First-principles data

With DD-r²SCANH with spin-orbit coupling, we obtain for orthorhombic Cd₅OS₄ (Cmc2₁) a calculated band gap of 2.28 eV. Calculations on orthorhombic RbF·H₂O (Pnma) with r²SCAN+rVV10 yield a calculated band gap of 6.28 eV. With an optimally tuned hybrid with spin-orbit coupling, we obtain for CdIn2S4 (Fd-3m) a calculated band gap of 2.56 eV. Experiment gives it a band gap of 2.3 eV (thiospinel, powder, UV-vis/NIR diffuse reflectance). Calculations on triclinic ordered Ga₀.₅Al₁.₅O₃ (P1̄) with HSE06 yield a calculated band gap of 5.78 eV. In the lab, Ga0.5Al1.5O3 (alloy, R-3c) shows a band gap of 7.88 eV (film, XPS energy-loss onset). Calculations on tetragonal SnTiO₄ (I4₁md) with r²SCAN+rVV10 yield a calculated band gap of 2.20 eV. With r²SCAN, we obtain for tetragonal MoRh₂O₆ (P4₂/mnm) a calculated band gap of 0.00 eV. Calculations on Cu3AsSe2S2 (C2) with B3LYP yield a calculated band gap of 0.83 eV. Calculations on monoclinic tetraarsenic pentasulfide (As₄S₅) (P2₁) with DD-RSH-CAM with spin-orbit coupling yield a calculated band gap of 2.90 eV. Calculations on tetragonal BeMgSe₂ (I4̄2d) with HSE06 yield a calculated band gap of 3.63 eV. Calculations on tetragonal BeCd₃S₄ (I4̄2m) with HSE06 yield a calculated band gap of 2.71 eV. With r²SCAN, we obtain for orthorhombic Sc₃P₂ (Pnma) a calculated band gap of 0.00 eV. Calculations on monoclinic ordered ZrSe₁.₅S₀.₅ (Pm) with HSE06 yield a calculated band gap of 1.07 eV.